Ca₂IrRhN₂ [Pmmm, #47]
functional: HSE03+SOC
calculated band gap: 0.00 eV

ordered Sn₀.₂₅Ge₀.₇₅Te₂ [P-4, #81]
functional: vdW-DF
remark: doubtful: it includes the strain energy of another functional's geometry
formation energy: 0.04 eV per atom

ordered Ca₅Mg₀.₅Cd₀.₅ [I4/mmm, #139]
functional: LDA
volume: 35.9 Å³ per atom

KLaSn₂O₆ [Imm2, #44]
functional: MACE-MPA-0+D3(BJ) (machine-learned potential)
remark: without LO-TO splitting
highest zone-center phonon: 722 cm⁻¹

ordered LaGe₀.₅Si₀.₅ [Pmc2₁, #26]
functional: HSE06
formation energy: -0.88 eV per atom

CsLiSe [P4/nmm]
functional: TM
volume: 28.0 Å³ per atom

NbVN2 [Pmm2], 3 + 3 superlattice
functional: HSEsol
calculated band gap: 0.00 eV

BeCd₃STe₃ [P3m1, #156]
functional: PBEsol
formation energy: -0.28 eV per atom

ordered Cd₀.₆₂₅Hg₀.₁₂₅Zn₀.₂₅Te [P3m1, #156]
functional: Stillinger-Weber (force field)
shear modulus (Hill average): 19.35 GPa
Young's modulus (Hill average): 50.88 GPa
elastic constant C11: 76.12 GPa
elastic constant C12: 34.30 GPa
elastic constant C13: 29.49 GPa
elastic constant C33: 72.87 GPa

ordered Rb₀.₅K₀.₅F [R-3m, #166]
functional: r2SCAN
remark: without LO-TO splitting
highest zone-center phonon: 254 cm⁻¹

Ag₂WTe₄ [I-42m, #121]
functional: BEEF-vdW
bulk modulus: 12 GPa

Pb₃ZnSTeSe₂ [Amm2, #38]
functional: LDA
remark: doubtful: it relaxed to a cell whose proportions differ from the given one's by over 8%
volume: 26.7 Å³ per atom

PdCo₂Sn₄ [R-3m, #166]
functional: BEEF-vdW
density of states within about 0.2 eV of the Fermi level: 0.645 states/eV per atom

rhombohedral β-CuCNS
functional: vdW-DF-cx
calculated band gap: 2.12 eV
experiment: band gap = 3.6 eV (beta, hexagonal (rhombohedral), powder, UV-visible absorption)

ordered CaSe₀.₂₅Te₀.₇₅ [Cmmm, #65]
functional: HSE06
calculated smallest direct gap: 2.363 eV

ordered Sc₂Hf₀.₅Ti₀.₅Ir₃ [C2/m, #12], (100)-plane biaxial strain: +1%
functional: r2SCAN
lowest optical phonon at the zone centre (negative if imaginary): 54.80 cm⁻¹